PET-OMat-S+D3(BJ) (machine-learned potential) run on ferroelectric LiNbO3 finished: average volume per atom = 10.7 Å^3/atom [measured: volume = 10.62 Å³/atom (diffraction)]
PBE run on body-centered tetragonal Sn in I4/mmm finished: average volume per atom = 27.7 Å^3/atom [measured: volume = 29.51 Å³/atom (diffraction)]
r²SCAN run on Pd2NiIr5Si8 in Cm finished: average volume per atom = 14.1 Å^3/atom
PBE+D3(BJ) run on bulk Janus 3R-MoSSe finished: average volume per atom = 18.3 Å^3/atom
PBEsol run on zinc blende GaP in F-43m finished: average volume per atom = 20.1 Å^3/atom [measured: volume = 20.24 Å³/atom (diffraction)]
LAK run on rock salt LaTe in Fm-3m finished: average volume per atom = 35.9 Å^3/atom [measured: volume = 32.91 Å³/atom (diffraction)]
PET-OMAD-S+D3(BJ) (machine-learned potential) run on skippenite (Bi2Se2Te) in R-3m finished: average volume per atom = 28.2 Å^3/atom [measured: volume = 29.43 Å³/atom (diffraction)]
r²SCAN run on In4AlSb5 in Cm finished: average volume per atom = 34.0 Å^3/atom
rigid-ion Morse (force field) run on Si3GeO8 in P3 finished: average volume per atom = 17.6 Å^3/atom
MACE-MPA-0 (machine-learned potential) run on KYS2 in R-3m finished: average volume per atom = 26.3 Å^3/atom [measured: volume = 25.54 Å³/atom (293 K, diffraction)]
PET-OMat-S (machine-learned potential) run on CuGaTe2 in R-3m finished: average volume per atom = 23.0 Å^3/atom
PET-OMat-S (machine-learned potential) run on PbSi2Ge3 in Imm2 finished: average volume per atom = 25.4 Å^3/atom
PBE run on spinel MgRh2O4 in Fd-3m finished: average volume per atom = 11.4 Å^3/atom [measured: volume = 11.08 Å³/atom (diffraction)]
PBEsol run on double perovskite Cs2AgInF6 in Fm-3m finished: average volume per atom = 18.3 Å^3/atom
PET-OMAD-S (machine-learned potential) run on Al3BAs4 in R3m finished: average volume per atom = 20.6 Å^3/atom
vdW-DF-C09 run on Al4BP5 in Cm finished: average volume per atom = 18.8 Å^3/atom
PBEsol run on Ta2O5 in Cmmm finished: average volume per atom = 13.6 Å^3/atom [measured: Ta2O5 (Pmmm): volume = 12.73 Å³/atom (diffraction)]
LDA run on NaLi5Cl4Br2 in C2/m finished: average volume per atom = 17.7 Å^3/atom
r²SCAN run on Ba2N in R-3m finished: average volume per atom = 35.4 Å^3/atom [measured: volume = 35.03 Å³/atom (293 K, diffraction)]
PET-OMAD-S (machine-learned potential) run on WMo2 in I4/mmm finished: average volume per atom = 15.5 Å^3/atom
PBEsol run on Sc3CdC in Pm-3m finished: average volume per atom = 18.4 Å^3/atom
PET-MAD-S 1.6 (machine-learned potential) run on CsRbCd2F6 in Fm-3m finished: average volume per atom = 17.5 Å^3/atom
PBE run on Sr2CuNi3As4 in C222 finished: average volume per atom = 18.5 Å^3/atom
MACE-MPA-0 (machine-learned potential) run on CuPt-ordered InGaSb2 finished: average volume per atom = 33.0 Å^3/atom